Calculated properties

We ran PBEsol+SOC on neutral V_{U} in UAsTe (P4/nmm, no. 129) (24-site supercell) and found that its DOS near E_F (about ±0.4 eV) is 1.638 states/eV per atom, its total spin moment per cell is 10.62 μB, its largest local magnetic moment (spin contribution) is 1.623 μB and its magnitude of the largest atomic orbital magnetic moment is 2.603 μB.
We ran rev-vdW-DF2 on Na_{Hf} (4-fold site) in Hf3Ge2 (P4/mbm, no. 127) (1-in-18 replacement) and found that its DOS near E_F (about ±0.4 eV) is 0.591 states/eV per atom.
We ran DFT-r2SCAN on a sheet of U4O8BrCl3 and found that its net magnetic moment μ is 0.2 μ_B/atom.
We ran MS0 on MgBeZnTe3(11-20) surface (P3m1, no. 156) (4.2 Å slab) and found that its ionisation energy is 6.0 eV.
We ran DFT-PBEsol on La3Pd2Au3 (Cmcm, no. 63) and found that its DOS near E_F (about ±0.4 eV) is 0.533 states/eV per atom, its Hill shear modulus is 24.48 GPa, its Young's modulus E in the Hill approximation is 67.09 GPa, its Voigt-Reuss-Hill Poisson ratio ν_VRH is 0.370, its polycrystalline longitudinal sound velocity is 3.291 km s⁻¹ and its transverse sound velocity v_t of the polycrystalline aggregate is 1.493 km s⁻¹.
When a neutral Ge-on-Ag antisite (site 3 of 3) in Sr2Ag4SnGe3 (P-4m2) (30-atom cell, from the pure elements) is calculated with optPBE-vdW (remark: doubtful: it includes the strain energy of another functional's geometry), the formation enthalpy is 0.1 eV.
We ran DFT-HSE06 on Ti_{V} (site 2 of 3) in V7Ir (I4/mmm, no. 139) (1-in-28 replacement) (remark: doubtful: it includes the strain energy of another functional's geometry) and found that its substitution energy E_sub is 0.7 eV.
When a neutral Al-on-Nb antisite in MgNbRuAl (F-43m) (32-atom cell) is calculated with DFT-HSE06 (remark: doubtful: the moment doesn't fit the electron count, so bands are partly filled on this k-mesh), the calculated maximum gap around the Fermi energy is 0.550 eV, the calculated energy separation between the highest filled and lowest empty states is 0.000 eV, the total spin moment per cell is 1.5 μB and the largest local magnetic moment (spin contribution) is 0.157 μB.
We ran DFT-HSE06 on neutral V_{K} in KNaHgTe2 (I-4m2, no. 119) (25-atom simulation cell, with respect to the elemental phases) (remark: doubtful: it includes the strain energy of another functional's geometry) and found that its formation enthalpy is 3.1 eV.
We ran DFT-PBEsol on IrPdGe2(100) surface (Pmn2_1, no. 31) (5.4 Å slab) and found that its E_surf is 1.7 J/m2.
We ran AM05 on neutral V_{Hf} (next to 6 C) in Hf4BC3 (Pm-3m, no. 221) (32-site supercell) and found that its DOS near E_F (about ±0.4 eV) is 0.355 states/eV per atom.
When the (110) surface of MgZr3Pt2PdAl2 (Amm2) (3.5 Å film) is calculated with r²SCAN+SOC, the E_vac − E_CBM is 3.7 eV.
We ran DFT-HSE06 on a neutral Al interstitial in TlMnAlF6 (P312) (27-atom cell, from the pure elements) and found that its formation enthalpy is 2.5 eV.
When Ni_{Te} in TeO2 (P2_12_12_1, no. 19) (25% Ni substitution) is calculated with PBEsol+SOC, the calculated energy separation between the highest filled and lowest empty states is 0.128 eV.
We ran HLE16 on a neutral Be vacancy (site 2 of 3) in Be3HgZn2Te6 (P3m1) (36-atom cell) (remark: doubtful: the moment doesn't fit the electron count, so bands are partly filled on this k-mesh) and found that its total spin moment per cell is 1.559 μB and its largest local magnetic moment (spin contribution) is 0.220 μB.
When Mn_{Ta} (site 2 of 3) in Ta5Rh (P4/mmm, no. 123) (1-in-20 replacement) is calculated with TM, the DOS near E_F (about ±0.4 eV) is 0.874 states/eV per atom, the near-E_F spin polarization is 6.44 %, the total spin moment per cell is 3.617 μB and the largest local magnetic moment (spin contribution) is 3.374 μB.
When Mn3Cr3Fe5Si5 (R3m, no. 160) is calculated with DFT-PBEsol (remark: doubtful), the crystal density is 7.122 g/cm3, the mean NN distance is 2.369 Å, the a is 7.879 Å, the cell length c is 9.634 Å, the average nearest-neighbor distance around Fe (CN = 14) is 2.569 Å and the average nearest-neighbor distance around Cr (CN = 14) is 2.576 Å.
When Sr4ZnHg3O8 (R-3m) is calculated with DFT-PBEsol, the m_e* is 0.58 m0.
When Ni substituting for Ta in ferroelectric LiTaO3 (R3c) (1 in 8) is calculated with DFT-r2SCAN, the total spin moment per cell is 1 μB and the largest local magnetic moment (spin contribution) is 0.190 μB.
We ran optPBE-vdW on Se substituting for Cl in a sheet of RuTlOCl4 (1 in 16) (remark: doubtful: it includes the strain energy of another functional's geometry) and found that its substitution energy E_sub is 1.5 eV.
We ran DFT-r2SCAN on Cu2CdSnSe3Te (Cm) and found that its a is 8.431 Å, its length of lattice vector b is 8.405 Å, its cell length c is 7.182 Å and its β angle of the conventional unit cell is 125.4 °.
We ran DFT-r2SCAN on Zr6IrSb2 (P31m, no. 157) and found that its a is 7.865 Å and its cell length c is 3.675 Å.
When the (11-20) surface of KZnP (P63/mmc) (8.1 Å film) is calculated with DFT-r2SCAN, the calculated lowest direct band-gap energy E_dir is 1.785 eV.
When AgAlS2 (I-42d) is measured, the band gap is 3.19 eV (the energy of the direct band-edge exciton, at 300 K, by thermoreflectance spectroscopy, on a single crystal). We ran DD-r²SCANH on In_{Ag} in chalcopyrite AgAlS2 (I-42d, no. 122) (1-in-8 replacement) (remark: doubtful) and found that its calculated maximum gap around the Fermi energy is 1.690 eV.
We ran DFT-HSE06 on neutral V_{Al} (site 1 of 2) in TaRu5Al4 (P-1, no. 2) (30-site supercell) and found that its DOS near E_F (about ±0.4 eV) is 0.521 states/eV per atom.
When Sr3Cr2O8 (C2) is calculated with DFT-r2SCAN, the largest local magnetic moment (spin contribution) is 0.817 μB.
We ran DFT-PBEsol on Pb2SeTe(100) surface (Pmmn, no. 59) (17.7 Å slab) and found that its ionisation energy is 4.6 eV.
We ran DFT-r2SCAN on Ag substituting for W in hexagonal WO3 (P6/mmm) (1 in 6) (remark: doubtful: the moment doesn't fit the electron count, so bands are partly filled on this k-mesh) and found that its total spin moment per cell is 1.222 μB and its largest local magnetic moment (spin contribution) is 0.117 μB.
We ran DFT-PBEsol on HfAu5(100) surface (C2/m, no. 12) (8.8 Å slab) and found that its work function φ is 5.0 eV.
When La5Ir2Zn5(100) surface (C2/m, no. 12) (11.5 Å slab) is calculated with DFT-HSE06 (remark: doubtful: it includes the strain energy of another functional's geometry), the E_surf is 0.9 J/m2.
We ran PET-OMat-S (machine-learned potential) on Ca8PN4 (F-43m, no. 216) and found that its formation energy is -0.8 eV atom⁻¹.
We ran DFT-PBEsol on RbMnVBr6(11-20) surface (P312, no. 149) (10.0 Å slab) and found that its work function φ is 5.4 eV.